crystal & symmetry & case & functional & remark & result & experimental value \\
\hline
HfTa3C4 & Pm-3m & - & r2SCAN, quasi-harmonic to first order & - & mean linear thermal expansion coefficient at room temperature from r2SCAN 6.2 ppm/°C; r2SCAN average linear TEC in the range 300–1000 K 7.21 ppm/°C; mode-averaged Grüneisen parameter at room temperature calculated with the r²SCAN functional 2.10; r2SCAN thermal pressure coefficient at room temperature 5.73 MPa/K & - \\
Y$_{6}$TeO$_{12}$ & R-3, no. 148 & - & AMSET without the carriers' screening of phonons (r2SCAN's bands fitted to HSE06's, with spin-orbit coupling) & - & POP share of the total electron scattering rate at 900 K (pure crystal) 99 %; thermoelectric power factor (PF) anisotropy ratio, best/worst axis, with electron doping optimised for the best axis (AMSET, T = 900 K) 1.7; peak n-type thermoelectric power factor S²σ at 900 K along the most favorable axis, from AMSET 1.4 μW/(cm K²); σ (AMSET, n$_{e}$ = 10¹⁹ cm⁻³, T = 900 K) 3 S/cm; μ$_{e}$ (n = 10¹⁹ cm⁻³, 900 K, AMSET) 2 cm2/V·s & - \\
RuAl2 & I4/mmm & - & Meep, on r2SCAN & - & dense-line contrast of the mask 94.7 %; mask-induced best-focus difference between two pitches 5.2 nm & - \\
CaPt$_{3}$B & P4mm, no. 99 & - & DFT (r2SCAN) & - & mean atomic volume 15.7 Å³/atom & - \\
(111) Bi$_{24}$V$_{2}$O$_{41}$ surface & P222, no. 16 & - & DFT (r2SCAN) & - & surface energy γ 0.53 J m-2 & - \\
Pr$_{4}$N$_{3}$ & R-3m, no. 166 & - & DFT-PBEsol & 4f moments left out & magnetic moment per atom 0.06 μ_B/atom & - \\
defect chalcopyrite CdIn2Te4 & I-4 & - & strained cells' stresses (r2SCAN+rVV10) & - & input longitudinal modulus for the AMSET calculation 48 GPa & - \\
(210) NiPtSi$_{2}$ surface & P2$_{1}$/m, no. 11 & ISPIN = 1 & DFT (r2SCAN) & - & surface energy γ 1.63 J m-2 & - \\
Sr3Co2O6 & C2/c & - & r2SCAN+U & - & ρ 5.69 g/cc; energy relative to competing phases -8 meV per atom & - \\
Mg5CdS6 & C2/m & - & DFT (r2SCAN) & - & r2SCAN-BTE phonon thermal conductivity at room temperature, maximised over all directions 4.84 W/mK & - \\
AgCuIn$_{2}$Te$_{2}$Se$_{2}$ & C2, no. 5 & - & hybrid DFT (HSE06) & - & theoretical lowest direct bandgap 0.78 eV & - \\
Hf3Co2In3 & P-62m & (21-30) surface & DFT (r2SCAN) & - & surface energy γ 1.66 J m-2 & - \\
Pd7Tl & Fm-3m & - & DFT (r2SCAN) & - & E$_{f}$ -0.11 eV per atom & - \\
Ta$_{3}$Se$_{2}$ & I4/mmm, no. 139 & - & optB86b-vdW & - & E$_{f}$ -0.51 eV per atom & - \\
Sb$_{3}$AsS$_{6}$ & Pmc2$_{1}$, no. 26 & - & r2SCAN+rVV10 & - & shear modulus G 17 GPa; modulus of elasticity in tension 41 GPa & - \\
SrSn$_{3}$Se$_{4}$ & R-3m, no. 166 & - & r2SCAN+rVV10 & - & magnetic moment per atom 0.00 μ_B/atom & - \\
KSbB2O6 & Cc & - & DFT (r2SCAN) & - & magnetic moment per atom 0.00 μ_B/atom & - \\
Rb$_{2}$PdF$_{6}$ & P6$_{3}$mc, no. 186 & - & hybrid DFT (HSE06) & - & theoretical lowest direct bandgap 4.67 eV & - \\
Co$_{21}$Sn$_{2}$B$_{6}$ & Fm-3m, no. 225 & - & DFT (r2SCAN) & - & E$_{f}$ -0.08 eV per atom & - \\
(100) Ti$_{3}$MoB$_{4}$ surface & Pm, no. 6 & - & DFT (r2SCAN) & - & surface energy γ 3.52 J m-2 & - \\
Y2Ti2O7 & P21/c & (011) surface & DFT (r2SCAN) & - & surface energy γ 1.12 J m-2 & - \\
MnFe$_{3}$Al$_{4}$ & I4/mmm, no. 139 & j: 1.0, double counting: fixed, bands: r2scan, kelvin: 600 & r2SCAN+DMFT at 600 K with J = 1 eV and a fixed double counting & - & relative resistivity variation (assumed scattering rate 1/τ → 0.1/τ) 34 %; S²σ (paramagnetic, DMFT, T = 600 K) 0.0 μW/(cm K²); paramagnetic DMFT electronic thermal conductivity at 600 K 16.9 W/mK & - \\
cochromite (CoCr$_{2}$O$_{4}$) & - & - & hybrid DFT (HSE06) & - & theoretical E$_{g}$ 3.85 eV & band gap = 2.5 eV (single crystal, 10 K, optical conductivity onset from reflectivity) \\
ScInTe$_{2}$ & R-3m, no. 166 & - & Boltzmann equation in r2SCAN & - & off-diagonal fraction κ$_{OD}$/κ$_{L}$ at room temperature (BTE, r2SCAN) 10.17 %; mean relative phonon linewidth at room temperature (BTE, r2SCAN) 5.45 % & - \\